{"formula": "HfZr3O8", "sg": "P1", "case": "+0.75% biaxial strain in the (001) plane", "xc": "GGA-PBEsol", "volume [Å^3/atom]": 11}
{"formula": "chalcopyrite zinc germanium arsenide", "sg": "#122", "case": "under 2 GPa", "xc": "MACE-MPA-0+D3(BJ) (machine-learned potential)", "volume [Å^3/atom]": 22, "experiment": "ZnGeAs2 (I-42d) at ambient pressure: volume = 22.40 Å³/atom (diffraction)"}
{"formula": "Ag₂CuSn₃", "sg": "#167", "xc": "r²SCAN", "volume [Å^3/atom]": 22}
{"formula": "AlIn₂N₃", "sg": "#156", "xc": "rSCAN", "volume [Å^3/atom]": 14}
{"formula": "V₈Ti₃HfN₄", "sg": "#107", "xc": "GGA-PBEsol", "volume [Å^3/atom]": 12}
{"formula": "Zr3PtNiAgAl3", "sg": "P-62m", "xc": "GGA-PBEsol", "volume [Å^3/atom]": 17}
{"formula": "TaIrO₄", "sg": "#13", "xc": "SevenNet-l3i5 (machine-learned potential)", "volume [Å^3/atom]": 11}
{"formula": "CdCu₂GeTe₄", "sg": "#42", "xc": "MACE-MPA-0 (machine-learned potential)", "volume [Å^3/atom]": 30}
{"formula": "Ac2HfN2O2", "sg": "I4/mmm", "xc": "HSE", "volume [Å^3/atom]": 16}
{"formula": "Tl3CdBi", "sg": "P21/m", "xc": "SevenNet-l3i5 (machine-learned potential)", "volume [Å^3/atom]": 31}
{"formula": "Pd2TeSe6", "sg": "P-31m", "xc": "HSE", "volume [Å^3/atom]": 22}
{"formula": "SnPt₆Ta", "sg": "#123", "xc": "optB88-vdW", "volume [Å^3/atom]": 17}
{"formula": "C12H8O4S4", "sg": "C2221", "case": "-2.4% biaxial strain in the (001) plane", "xc": "r2SCAN+D3(BJ)-ATM", "volume [Å^3/atom]": 10, "experiment": "unstrained C12H8O4S4 (C2221): volume = 11.22 Å³/atom (293 K, diffraction)"}
{"formula": "NbKS₂", "sg": "#187", "xc": "GGA-PBEsol", "volume [Å^3/atom]": 19, "experiment": "NbKS2 (P63/mmc): volume = 19.65 Å³/atom (diffraction)"}
{"formula": "WYF₆", "sg": "#225", "case": "under biaxial strain of +1% in the (001) plane", "xc": "GGA-PBEsol", "volume [Å^3/atom]": 19}
{"formula": "Sn₂Rh₃Ba", "sg": "#191", "xc": "r²SCAN", "volume [Å^3/atom]": 21}
{"formula": "CdCu₂SiS₃Se", "sg": "#8", "xc": "vdW-DF3-opt1", "volume [Å^3/atom]": 20}
{"formula": "CuUAs₂", "sg": "#129", "xc": "GGA-PBEsol", "volume [Å^3/atom]": 18}
{"formula": "Ti₃La₄O₁₂", "sg": "#148", "case": "under biaxial strain of -2% in the (112̄0) plane", "xc": "r²SCAN", "volume [Å^3/atom]": 12, "experiment": "unstrained Ti3La4O12 (R-3): volume = 12.33 Å³/atom (diffraction)"}
{"formula": "Pb₃SnIn₂Fe₆", "sg": "#44", "case": "under 9 GPa", "xc": "r²SCAN", "remark": "not the ground state", "volume [Å^3/atom]": 18}
{"formula": "GaAlNi₄Ti₂", "sg": "#123", "xc": "MS1", "remark": "doubtful: the cell isn't fully relaxed", "volume [Å^3/atom]": 13}
{"formula": "CoU₂S₅", "sg": "#15", "case": "under biaxial strain of +1.5% in the (001) plane", "xc": "HSE", "volume [Å^3/atom]": 20}
{"formula": "Zn₂MgBa", "sg": "#160", "case": "ε_[0001] = -1%, uniaxial", "xc": "r2SCAN+SOC", "volume [Å^3/atom]": 27}
{"formula": "GaAl2P3", "sg": "P3m1", "case": "-1.6% uniaxial strain along [0001]", "xc": "GGA-PBEsol", "volume [Å^3/atom]": 20}